First-principles data

* Mn3Co (space group P63/mmc), (0001) surface, 5.8 Å film: LDA (remark: doubtful: it includes the strain energy of another functional's geometry) surface energy per unit area 5.4 J/m²
* monoclinic Sc-Co-Cu-Au compound Sc2Co3CuAu3 (space group Cm, monoclinic): PBEsol+DMFT largest screened d-shell local moment in the paramagnetic phase 0.795 μB, largest instantaneous d-electron local moment 1.566 μB, m*/m_band 2.321
* wurtzite-stannite Cu2CdSiS4, Y_Cd defect, 1 in 4: PBEsol (remark: doubtful: the moment doesn't fit the electron count, so bands are partly filled on this k-mesh) total spin moment per cell 0.778 μB, maximum atom-resolved spin moment 0.170 μB
* monoclinic Pt-Pd-Ni compound PtPdNi3 (space group C2/m, monoclinic), neutral Pd_Ni defect (next to 10 Ni and 2 Pt), 30-atom cell, from the pure elements: PBEsol ΔEf 0.2 eV
* Ti2GeN (space group R-3m): HSE06 (remark: doubtful: it includes the strain energy of another functional's geometry) E_form -1.2 eV atom⁻¹
* orthorhombic cobalt nickel boride (CoNiB) (space group Fdd2, orthorhombic): PBEsol atomic volume 9 Å³/atom
* PtB (space group P-3m1), (11-20) surface, 4.6 Å film: r2SCAN surface energy per unit area 1.9 J/m²
* trigonal strontium platinum tungsten oxide (SrPtWO6) (space group P312, trigonal): HSE06 (remark: doubtful) electron band mass 2.48 m_e
* tetragonal ordered Hf0.5Ti0.5NiGe2 (space group P4mm, tetragonal), Zr_Hf defect, 1 in 4: r2SCAN+SOC (remark: doubtful: it includes the strain energy of another functional's geometry) substitutional energy -0.3 eV
* TeO3 (space group R-3c), Ge substituting for O, 1 in 24: HSE06 computed widest band gap in the vicinity of the Fermi level 1.490 eV, computed E_LUMO − E_HOMO 1.490 eV; vs expt.: undoped TeO3 (VF3-type rhombohedral (phase I, beta-TeO3), R-3c): band gap = 3.25 eV (powder)
* tetragonal Mg-La-Y compound MgLa2Y (space group P4mm, tetragonal), (110) surface plane, 5.2 Å film: r2SCAN+D3(BJ) surface energy per unit area 0.9 J/m²
* HfTa3C2 (space group P63/mmc), neutral Ta interstitial, 48-atom cell, from the pure elements: r2SCAN+rVV10 ΔEf 6.6 eV
* CaPdO3 (space group Cmcm): HSE06 computed widest band gap in the vicinity of the Fermi level 2.570 eV, computed E_LUMO − E_HOMO 2.570 eV
* tetragonal Ti-Co-Pt compound TiCo2Pt (space group P42/mmc, tetragonal), Zr_Ti defect, 1 in 8: v2-sregTM DOS near EF (about ±0.4 eV) 0.699 states/eV per atom, spin polarization around the Fermi energy -56.61 %, total spin moment per cell 13.95 μB, maximum atom-resolved spin moment 1.181 μB
* trigonal Mn2GeI6 (space group P-31m, trigonal), 2D sheet, 1 layer: HSE06 (remark: not the ground state) ionization energy 6.4 eV
* monoclinic lanthanum yttrium antimonide (LaY5Sb6) (space group C2/m, monoclinic), (010) surface plane, 6.5 Å film: r2SCAN+rVV10 computed band-gap energy 0.0 eV
* A15 Nb3Ge, Au_Nb defect, 1 in 24: OFR2 (remark: doubtful: it includes the strain energy of another functional's geometry) substitutional energy 0.0 eV
* orthorhombic lead cadmium tin telluride (PbCdSn2Te4) (space group Pmmm, orthorhombic): HSE06 (remark: doubtful: it includes the strain energy of another functional's geometry) E_form -0.3 eV atom⁻¹
* tetragonal Sc-Cu-Al compound Sc2CuAl (space group P4/mmm, tetragonal), Zr_Sc defect, 12.5% Zr: WC DOS near EF (about ±0.4 eV) 0.770 states/eV per atom
* triclinic Pb2SnSeTe2 (space group P1, triclinic), neutral Pb_Sn defect (next to 1 Se and 5 Te), 24-atom cell, from the pure elements: optB88-vdW (remark: doubtful: it includes the strain energy of another functional's geometry) ΔEf -0.2 eV
* ilmenite-type NiTiO3, Ag_Ni defect, 1 in 8: r2SCAN (remark: not the ground state) substitutional energy 3.2 eV
* hexagonal scandium indium sulfide (ScInS2) (space group P63/mmc, hexagonal), (11-20) surface plane, 9.2 Å film: rMS-RPBEl electron affinity 2.7 eV
* trigonal Ir-Ag-Cu-Al compound IrAg2CuAl4 (space group P3m1, trigonal), (11-20) surface plane, 8.4 Å film: PBEsol (remark: doubtful: the cells may differ in a second way, such as a distortion that only some of them made, so their differences needn't come from the stated change) work function φ 4.6 eV
* InGa3P2Sb2 (space group P-4m2): B1WC computed band-gap energy 0.7 eV